Simulation summary

formula  symmetry  case  experimental value  theory  volume [Å³/atom]
P  P42/mnm  -  P (Cmce): volume 19.03 Å³/atom (293 K, diffraction)  r2SCAN+rVV10  18.7
CuMo8  I4/mmm  +0.5% uniaxial strain along [110]  -  PBEsol  15.0
La2Ni3ZnSb4  P-4m2  +0.5% uniaxial deformation along [110]  -  PBEsol  20.4
C6H8N10O10  P-1  -0.5% (001) biaxial strain  unstrained C6H8N10O10 (P-1): volume 10.11 Å³/atom (173 K, diffraction)  PET-OMAD-S+D3(BJ) (machine-learned potential)  9.9